Computed values

Within HSE06, indium(III) sulfide (space group #44) is found to have a theoretical band gap of 1.89 eV. Experimentally, In2S3 (I41/amd) has a band gap of 2.12 eV (powder, optical characterisation).

Within mBEEF, BaTiPb2O6 (space group #99) is found to have a theoretical band gap of 0.45 eV.

Within TASK, Ba2PtO4 (space group #65) is found to have a theoretical band gap of 0.74 eV.

Within optB88-vdW, La2Lu2S4TeSe (space group #5) is found to have a theoretical band gap of 1.96 eV.

Zr3PtSe8 (space group #164) was studied in HISS, where its theoretical band gap equals 0.76 eV.

RaMg2Se3 (space group Immm) was studied in r2SCAN, where its theoretical band gap equals 2.31 eV.

Within HSE06, Li2LaAlO4 (space group #121) (biaxially strained by +2.4% in the (110) plane) is found to have a theoretical band gap of 6.44 eV.

Within evGW0@r2SCAN, GaPbIO6 (space group #149) (+1% biaxial strain in (0001), no Poisson relaxation) is found to have a theoretical band gap of 4.21 eV.

TaPt2SSe5 (space group P3m1) (-1.6% biaxial strain in the (0001) plane) was studied in HSE12+SOC, where its theoretical band gap equals 0.00 eV.

Ba2GaTaO6 (space group #225) was studied in PBEsol, where its theoretical band gap equals 3.94 eV.

Within HSE06, Hf2CB (space group #141) is found to have a theoretical band gap of 0.00 eV.

Ga4SnO8 (space group #12) was studied in r2SCAN, where its theoretical band gap equals 2.91 eV.

Within HSE06, In2Al4P3As3 (space group #156) (+2% biaxial strain in (0001), no Poisson relaxation) is found to have a theoretical band gap of 1.55 eV.

Bi4O7 (space group #2) (biaxially strained by +3% in the (100) plane) was studied in PBEsol, where its theoretical band gap equals 1.14 eV. Measurements on unstrained Bi4O7 (P-1) find a band gap of 1.89 eV (optical gap quoted from earlier work).

MoRh2 (space group #194) was studied in PBEsol, where its theoretical band gap equals 0.00 eV. Experimentally, it has a band gap of 0 eV (ε, hexagonal, a metal, no gap).

Within SCAN, ZrIrAgIn (space group F-43m) (on the lattice of ZrIrCuIn) is found to have a theoretical band gap of 0.00 eV.

TaTiAu8 (space group Cmmm) was studied in HISS, where its theoretical band gap equals 0.00 eV.

alpha-tin monosulfide (space group #62) (biaxially strained by -1.5% in the (001) plane) was studied in LAK, where its theoretical band gap equals 1.25 eV. In experiments on unstrained SnS (Pnma), the band gap is 1.06 eV (single crystal, XPS and inverse photoemission).

LaNi3Cu2 (space group P6/mmm) was studied in MS-B86bl, where its theoretical band gap equals 0.00 eV. As measured, it has a band gap of 0 eV (Haucke compound, a metal, no gap).

Tl3H2F (space group #139) was studied in DD-r2SCANH, where its theoretical band gap equals 1.06 eV.

Within HISS, Ti2Rh2Co3Ni (space group #69) (ε_[001] = +2.4%, uniaxial) is found to have a theoretical band gap of 0.00 eV.

Within HSE06, Sc2In3N5 (space group Imm2) is found to have a theoretical band gap of 1.93 eV.

Sc2CaSnO6 (space group #146) was studied in HISS+SOC, where its theoretical band gap equals 6.27 eV.

Within PBE0, orthorhombic sodium fluoroborate (pressure: 3 GPa) is found to have a theoretical band gap of 11.54 eV.

InGaAlSb3 (space group #8) was studied in r2SCANh+SOC, where its theoretical band gap equals 0.65 eV.

KTaO3 (space group Pm-3m) (+1.8% shear strain between [001] and [110]) was studied in DD-RSH-CAM, where its theoretical band gap equals 4.57 eV. In the lab, unstrained KTaO3 (perovskite, Pm-3m) shows a band gap of 3.5 eV (approximate).

Within MVS, Na2SnSTe2 (space group #156) (keeping the Ag2SnSTe2 lattice) is found to have a theoretical band gap of 0.00 eV.

Within rev-vdW-DF2, Cu2InSnSb2 (space group #160) (keeping the Au2InSnSb2 lattice) is found to have a theoretical band gap of 0.00 eV.

Within LDA, ordered GaP0.5Sb0.5 (space group #122) (keeping the In2PSb lattice) is found to have a theoretical band gap of 0.00 eV.

Within HSEsol+SOC, Mg2SnZn2O5 (space group R3m) is found to have a theoretical band gap of 0.00 eV.

Cu3AuZn4 (space group #123) was studied in MS-B86bl, where its theoretical band gap equals 0.00 eV.

Ge2Si (space group #164) (biaxially strained by -1.5% in the (0001) plane) was studied in GFN1-xTB (tight binding) (remark: doubtful: the gap is so narrow that the bands may be crossed or inverted), where its theoretical band gap equals 0.06 eV.